Computed values

- Ag1 Ti1 Zn2 (Fm-3m): PBEsol volume 14.9 Å³/atom
- S2 Se4 W3 (P3m1), +1.5% uniaxial strain along [11-20], other dimensions held: HSE06+D3 mean distance to the nearest neighbour 2.472 Å, shortest distance from W to its first shell of neighbours 2.408 Å, longest distance from W to its first shell of neighbours 2.514 Å
- Rh (Fm-3m): SevenNet-0 (machine-learned potential) volume 14.3 Å³/atom; vs experiment: volume 13.75 Å³/atom (diffraction)
- O4 Sc6 Te1 (C2/m): PBEsol volume 14.2 Å³/atom
- Co2 Ni3 (Cmmm), on the lattice of Rh3Co2: BEEF-vdW density of states within about 0.2 eV of the Fermi level 1.464 states/eV per atom, spin polarisation near the Fermi level -77.78 %, largest spin moment on one atom 1.878 μB
- Mn3 Pt1 (P-4m2), -1.6% uniaxial strain along [100]: PBEsol+DMFT largest lasting moment of a d shell in the paramagnet 2.923 μB, largest instantaneous moment of a d shell 3.265 μB
- NbPdSi (Pnma), -1% uniaxial strain along [100]: HSE06 volume 14.9 Å³/atom
- Cr1 Cu1 O4 (Cmcm): r²SCAN (remark: doubtful: this method may have relaxed the cell to another structure than the given one) density of states within about 0.4 eV of the Fermi level 0.295 states/eV per atom
- As3 Ga4 In3 Sb4 (R3m), +2.4% biaxial strain in the (0001) plane: SG4 calculated band gap 0.00 eV
- Ge2 Ir1 Ni1 Sc1 (I-4m2): PBEsol volume 15.6 Å³/atom
- ScRhSnAl4 (P4/mmm): MS0 density of states within about 0.2 eV of the Fermi level 0.343 states/eV per atom
- TaF4 (I4/mmm): r2SCAN+rVV10 density 6.683 g/cm³, mean distance to the nearest neighbour 1.941 Å, lattice constant a 4.058 Å, lattice constant c 7.755 Å, mean distance from the Ta site to its 6 nearest neighbours 1.980 Å
- Cd1 K2 Si1 Te4 (I-42m), +3% biaxial strain in the (110) plane: MS1 calculated band gap 1.62 eV
- N6 Sc5 Y1 (P4/mmm): r²SCAN volume 12.1 Å³/atom
- Al4 Au1 Ge2 Sc2 (I4/mmm): PET-OMat-S (machine-learned potential) volume 18.6 Å³/atom
- Ba4 Mo2 O7 S1 (C2/m): r²SCAN energy of formation -2.42 eV/atom
- UPt2Al3 (P6/mmm): HISS (remark: not the ground state; doubtful) lowest optical phonon at the zone centre (negative if imaginary) 75.68 cm⁻¹
- Au1 K1 Se1 (Cmcm): PBEsol mean electron mass 0.36 m_e
- Cr5 Ti1 Tl2 (P-4m2): r²SCAN (remark: doubtful) density of states within about 0.2 eV of the Fermi level 0.670 states/eV per atom
- Fr1 K1 Na1 Sb1 (P-3m1): r²SCAN volume 43.6 Å³/atom
- Ca1 Ir1 O3 (P6322), +0.5% biaxial strain in the (0001) plane: r²SCAN strain normal to the (0001) plane -0.275 %
- Sr6Pt2Au (P-31m), +1.2% biaxial strain in the (0001) plane: MS-PBEl energy relative to the unstrained cell 1.434 meV/atom, mean in-plane stress, positive in tension 0.502 GPa
- ordered Hf0.5Ti0.5Si2 (F222), +2.4% biaxial strain in the (001) plane: r²SCAN (remark: doubtful) energy relative to the unstrained cell 15.65 meV/atom
- ordered TiPdCuGa0.5Al0.25In0.25 (I-42m): PBEsol density of states within about 0.4 eV of the Fermi level 0.483 states/eV per atom
- F6 Na2 Ti1 (P-31m), on the lattice of Na2ZrF6: DD-r2SCANH calculated smallest direct gap 10.76 eV
- C4 Cl4 S3 (P-1): HSE06+D3(BJ) calculated smallest direct gap 3.163 eV, hole mass (harmonic mean over directions) 3.864 m_e
- Co1 Pd2 (Cmcm): HSE03 calculated band gap 0.00 eV
- Ge1 Mg1 Mn2 O6 (R3), on the lattice of MgMn2SnO6: PBEsol (remark: doubtful: the gap is so narrow that the bands may be inverted) mean electron mass 1.57 m_e
- cinnabar-type HgSe, at 2 GPa: rev-vdW-DF2 (remark: without LO-TO splitting) top optical phonon 203 cm-1; vs experiment: HgSe (F-43m) at ambient pressure: highest zone-centre phonon 132 cm⁻¹ (far-infrared reflectivity)
- La3Ni2S6 (I4/mmm), +2.4% biaxial strain in the (001) plane: r2SCAN+rVV10+SOC density of states within about 0.4 eV of the Fermi level 0.478 states/eV per atom, energy relative to the unstrained cell 14.39 meV/atom, mean in-plane stress, positive in tension 4.137 GPa
- La1 Pd1 Si2 (Cmcm), +2.25% biaxial strain in the (001) plane: CHGNet 0.3.0 (machine-learned potential) volume 20.1 Å³/atom
- CH3F2NOS (P-1), +2% biaxial strain in the (100) plane: rVV10 volume 11.4 Å³/atom